DFT results

crystal	symmetry	case	theory	remark	result	experiment
orthorhombic TiWSi	Fddd	-	r2SCAN	-	density 9.75 g/cm³; cohesive energy 6.28 eV/atom; states at Fermi level 0.767 per eV per atom	-
orthorhombic SrLa$_2$ZnO$_5$	Pbcm	-	r2SCAN	-	theoretical least direct gap 3.89 eV	-
hexagonal Ni$_3$ZnAs$_2$	P6/mmm	-	r2SCAN	-	net moment 0.00 μB per atom	-
orthorhombic Fe$_2$V$_2$O$_7$	Fdd2	-	r2SCAN+U	-	shear modulus 26 GPa; Young's modulus 69 GPa	-
BaFeTe3	Aea2	-	r2SCAN+rVV10	-	volume 32.6 Å³ per atom	-
orthorhombic YbYI$_5$	Cmcm	-	r2SCAN+rVV10	-	volume 38.5 Å³ per atom	-
monoclinic Ti$_2$NbO$_5$	C2	-	r2SCAN+U	-	net moment 0.00 μB per atom	-
La2Ti2O7	Cmc21	-	derived from the RPA on formation and cohesion (on r2SCAN's orbitals)	-	formation energy per O atom by the RPA -5.55 eV	-
V2NiCu	I4/mmm	-	r2SCAN	-	volume 12.1 Å³ per atom	-
monoclinic GaHfO$_2$(BO$_3$)	Cc	-	r2SCAN	-	volume 10.7 Å³ per atom	-
orthorhombic Ba$_2$HgF$_6$	Cmce	-	r2SCAN	-	energy of formation -3.30 eV per atom	-
monoclinic SnMo$_2$O$_5$	Cc	-	r2SCAN+rVV10	-	volume 13.5 Å³ per atom	-
orthorhombic BaAgZnO$_3$	Cmcm	-	r2SCAN	-	density 6.65 g/cm³; energy above competing phases 62 meV/atom; cohesive energy 4.05 eV/atom; states at Fermi level 0.11 per eV per atom	-
tetragonal RbFeO$_2$	P4$_2$/mnm	-	r2SCAN+U	-	net moment 0.00 μB per atom	-
orthorhombic NdZr$_3$Ta$_2$	Pmm2	-	r2SCAN	4f moments left out	net moment 0.00 μB per atom	-
BiTi2O6	P-1	-	r2SCAN+rVV10	-	theoretical band gap 1.19 eV	-
triclinic MnFe$_2$IrO$_6$	P-1	-	r2SCAN+U	-	net moment 0.00 μB per atom	-
triclinic NiCr$_2$ZrO$_6$	P-1	-	r2SCAN+U	-	theoretical band gap 2.20 eV	-
monoclinic B$_3$P$_3$N$_8$	Cc	-	G₀W₀@r2SCAN	-	theoretical excess of the least direct gap over the band gap by G0W0, before the exciton 0.10 eV	-
rhombohedral Rh(NO$_2$)$_3$	R-3	-	r2SCAN	-	volume 11.4 Å³ per atom	-
trigonal Sc$_2$Zr$_4$O$_8$Se$_2$S	P3m1	-	r2SCAN+rVV10	-	density 5.33 g/cm³; energy above competing phases 54 meV/atom; cohesive energy 6.98 eV/atom	-
tetragonal CuO	P4$_2$/mmc	-	r2SCAN+rVV10	-	density 6.20 g/cm³; cohesive energy 4.28 eV/atom	CuO (C2/c): cohesive energy = 744.8 kJ/mol (298 K); CuO (tenorite, C2/c): density = 6.5 g/cm³
Nb4Mn6BeZn	P-3m1	-	r2SCAN	-	bulk modulus 103 GPa	-
monoclinic Al$_7$O$_2$F$_{17}$	C2	start: r²SCAN	G₀W₀@r2SCAN	-	least direct gap by G0W0 from r2SCAN 10.77 eV; excess of the least direct gap over the band gap by G0W0 from r2SCAN 0.00 eV	-
CrMn2Pd	Pmma	-	r2SCAN	-	largest atomic moment 4.12 μB; magnetisation 0.00 T; size of the spin polarisation at Fermi level 0.00 %	-
half-Heusler LiMgSb	F-43m	-	r2SCAN+rVV10	-	shear modulus 30 GPa; Young's modulus 72 GPa	-
tetragonal Pd$_4$S	P-42$_1$c	-	r2SCAN	-	volume 14.9 Å³ per atom	-
monoclinic ZnGaSnSb$_3$	P2$_1$	-	r2SCAN+rVV10	-	volume 30.1 Å³ per atom	-
PON	P1	-	r2SCAN	-	energy of formation -1.04 eV per atom	PON (alloy, I-42d): formation enthalpy = -371.7 kJ/mol, or -1.284 eV/atom (298 K, high-temperature solution calorimetry in sodium molybdate melt)
monoclinic Cu$_2$Hg$_2$SiSe$_5$	Cc	-	r2SCAN+rVV10	-	energy of formation -0.30 eV per atom	-
hexagonal ScIr$_2$	P6$_3$/mmc	-	r2SCAN	-	volume 16.6 Å³ per atom	ScIr2 (Fd-3m): volume = 16.53 Å³/atom (diffraction)
CaMnHf2Se6	C2/m	-	r2SCAN	-	density 6.01 g/cm³; energy above competing phases 58 meV/atom; cohesive energy 4.85 eV/atom	-